Calculated properties

DFT (LDA) run on Janus PtSSe (space group P3m1), sheet, 3 layers (remark: doubtful) finished: E_vac − EF = 5.78 eV
DFT-PBEsol run on beta-ZrSi (space group Cmcm, orthorhombic), (110) slab, 10.5 Å thin film finished: surface energy per unit area = 2.63 J m-2
DFT-PBEsol run on HfMoSi (space group Pnma, orthorhombic), (001) slab, 16.3 Å thin film finished: average nearest-neighbor distance = 2.567 Å, vertical distance between the film's topmost and bottommost nuclei = 14.62 Å, minimum nearest-neighbour distance = 2.473 Å
HSE06@PBE run on ordered Hf0.5Zr0.5O2 (space group Pmmn, orthorhombic), (100) slab, 3.6 Å thin film finished: calculated band-gap energy = 5.53 eV
PET-OMat-S (machine-learned potential) run on niggliite (PtSn), (10-10) slab, 10.7 Å thin film finished: surface energy per unit area = 0.77 J m-2
DFT (LDA) run on FeRh, film with its surfaces parallel to the (110) planes, ca. 10 Å thick, outermost iron exchanged for zirconium finished: magnetic moment = 1.14 μB/atom
DFT-PBEsol run on ZnS, film with its surfaces parallel to the (10-10) planes, ca. 10 Å thick, outermost sulfur exchanged for selenium finished: calculated lowest direct bandgap = 1.798 eV
DFT-PBEsol run on α-NiS finished: average volume per atom = 12.7 Å³/atom; vs experiment: volume = 13.60 Å³/atom (diffraction)
LDA+SOC run on AgAl (space group R-3m, rhombohedral), neutral Ag vacancy, supercell of 32 atoms, under aluminum-rich conditions (remark: doubtful: it includes the strain energy of another functional's geometry) finished: defect formation enthalpy ΔHf = 0.89 eV
DFT-PBE run on GaBP2 (space group R3m), neutral P vacancy (next to 3 B and 1 Ga), under +1% of biaxial strain in the (0001) plane ({111} on the underlying cubic axes), 28-atom cell (remark: doubtful) finished: cell spin magnetic moment = 0.998 μB
PET-OMat-S (machine-learned potential) run on Pb3Sn2Se3S2 (space group Cm) finished: Voigt–Reuss–Hill shear modulus = 15.69 GPa, isotropic Young's modulus in the Voigt–Reuss–Hill (VRH) scheme = 41.12 GPa, highest Γ-point phonon frequency of the simulation cell = 190.0 cm-1, mixing energy relative to Pb3Sn2S5 and Pb3Sn2Se5 in the C2/m structure = 4.481 meV per atom, Poisson's ratio νH in the Hill approximation = 0.311, speed of sound (longitudinal, polycrystalline) = 2.894 km s⁻¹
DFT-PBE run on Ti5SiN8 (space group I-4), neutral N interstitial, 28-atom cell finished: largest single-site spin moment (m_max) = 0.201 μB
DFT (r2SCAN) run on fcc Pt, Pd substitutional, 1 of 27 replaced finished: energy of substitution = -0.12 eV
PET-MAD-S 1.6 (machine-learned potential) run on Mg3SSeTe (space group Imm2, orthorhombic) finished: average volume per atom = 27.3 Å³/atom
RPBE run on ordered InAs0.5Sb0.5 (space group P3m1, trigonal), (11-20) slab, 4.4 Å thin film finished: EA = 3.44 eV
PBE+D3(BJ) run on B4N3P (space group R-3m, rhombohedral), 2D form, layer number N = 1 finished: enthalpy of formation = -0.66 eV per atom
DFT-PBE run on hcp Co (space group P63/mmc), (10-10) surface, 12.8 Å film finished: E_vac − EF = 4.74 eV; vs experiment: Co (hcp, P63/mmc): work function = 5 eV
DFT-PBEsol run on PdTe2 (space group Pa-3, cubic), (001) slab, 6.6 Å thin film finished: average nearest-neighbor distance = 2.679 Å, vertical distance between the film's topmost and bottommost nuclei = 5.074 Å, minimum nearest-neighbour distance = 2.677 Å
DFT-PBE run on HfO2 (space group C2/m, monoclinic), (100) slab, 18.9 Å thin film finished: EA = 2.14 eV; vs experiment: HfO2 (phase not stated): electron affinity = 2.5 eV
r2SCAN+rVV10 run on Ga3AlN3P (space group Cm), (010) surface, 8.3 Å film finished: E_vac − E_VBM = 5.27 eV
MACE-MPA-0 (machine-learned potential) run on In3GaAlAs5 (space group R3m) finished: average volume per atom = 27.2 Å³/atom
DFT (LDA) run on Ge5Si (space group Imm2, orthorhombic) finished: average volume per atom = 21.7 Å³/atom
optB88-vdW run on Pb5Sn2S4Se3 (space group C2, monoclinic), neutral S vacancy (site 4 of 4), vs. pure elements, 28 atoms/cell (remark: doubtful: it includes the strain energy of another functional's geometry) finished: defect formation enthalpy ΔHf = 2.21 eV
PET-OMat-S+D3(BJ) (machine-learned potential) run on Bi2Te3, neutral Bi vacancy in a sheet, supercell of 35 atoms, under bismuth-rich conditions finished: defect formation enthalpy ΔHf = 2.41 eV
r2SCAN+D3(BJ)-ATM run on TaMoS3Te (space group P3m1, trigonal) (remark: doubtful) finished: density of states within about 0.4 eV of the Fermi energy = 0.356 states/eV per atom
RPBE run on diamond-cubic Ge (space group Fd-3m), (110) surface, 6.0 Å film, hydrogen-capped finished: calculated band-gap energy = 1.06 eV
revPBE run on HfTa2Nb2C5 (space group Cm, monoclinic), neutral C vacancy (site 5 of 5), vs. pure elements, 30 atoms/cell (remark: doubtful: it includes the strain energy of another functional's geometry) finished: defect formation enthalpy ΔHf = 0.60 eV
DFT-PBEsol run on AlBiFe2O6 (space group R3, rhombohedral), Pb replacing Bi, 1 of 4 replaced finished: cell spin magnetic moment = 3 μB, largest single-site spin moment (m_max) = 3.648 μB
PBEsol+D3(BJ) run on rock-salt ZnO, (110) slab, 7.6 Å thin film finished: E_vac − EF = 5.03 eV; vs experiment: ZnO (P63mc): work function = 4.3 eV (approximate, electron transport layer)
TPSS run on ordered W0.75Mo0.25SeTe (space group P3m1, trigonal), neutral Te vacancy (site 4 of 4), vs. pure elements, 36 atoms/cell (remark: doubtful: it includes the strain energy of another functional's geometry) finished: defect formation enthalpy ΔHf = 2.45 eV
DFT-PBE run on CoNiCu (space group P3m1) finished: density of states within about 0.2 eV of the Fermi energy = 1.122 states/eV per atom, mean magnitude of the group velocity on the Fermi surface = 2.913 10⁵ m/s, spin polarization near the Fermi level = -69.03 %, largest single-site spin moment (m_max) = 1.654 μB
DFT-PBE run on YAl3Ga2N6 (space group Pmm2) finished: theoretical density = 5.385 g cm⁻³, average nearest-neighbor distance = 2.049 Å, unit-cell parameter a = 3.032 Å, unit-cell parameter b = 4.328 Å, lattice parameter c = 9.244 Å, mean interatomic distance between aluminum and its 6 nearest neighbouring atoms = 2.106 Å